First-principles data

- ordered Sc$_{0.8}$In$_{0.2}$N (space group Immm): DFT (PBE) calculated minimum vertical band gap 0.837 eV
- rubidium aluminate (space group Pna2$_1$), (100) face, thickness t = 8.5 Å: DFT (PBEsol) calculated minimum vertical band gap 2.068 eV
- HgZnS2 (space group P63mc), (10-10) surface, 3.4 Å film: HSE06 hybrid DFT calculated minimum vertical band gap 2.361 eV
- InGa2Sb3 (space group Cm), (010) surface, 6.7 Å film: DFT (PBEsol) (remark: doubtful: the gap is so narrow that the bands may be crossed or inverted) calculated minimum vertical band gap 0.797 eV
- zincblende tin carbide, (110) face, film thickness: 9.0 Å, termination: H: HSE06@PBE calculated minimum vertical band gap 2.587 eV
- zincblende cadmium selenide (space group F-43m): HSE06@PBE calculated minimum vertical band gap 1.394 eV; vs lab value: band gap 1.7 eV (zincblende, 300 K)
- Si$_5$Sn (space group P3m1): DFT (PBEsol) (remark: doubtful: the gap is so narrow that the bands may be crossed or inverted) calculated minimum vertical band gap 0.435 eV
- KMgAs (space group P63mc): HSE06@PBE calculated minimum vertical band gap 0.992 eV
- silica (space group Cc), (010) face, thickness t = 13.2 Å: HSE06@PBE calculated minimum vertical band gap 3.489 eV; vs lab value: bulk SiO2 (P42/mnm): optical gap 8.75 eV (single crystal, 290 K, optical absorption threshold)
- anatase-type SnO2 (space group I41/amd), (100) surface, 8.0 Å film: DFT-LDA calculated minimum vertical band gap 1.609 eV; vs lab value: bulk SnO2 (rutile, P42/mnm): band gap 3.8 eV (powder, UV-vis-NIR diffuse reflectance)
- MoSTe (space group Cm), sheet, 2 layers: PBE0@PBE calculated minimum vertical band gap 2.137 eV
- SiGe (space group C2/m), (001) surface, 13.4 Å film, hydrogen-capped: DFT (PBEsol) calculated minimum vertical band gap 1.056 eV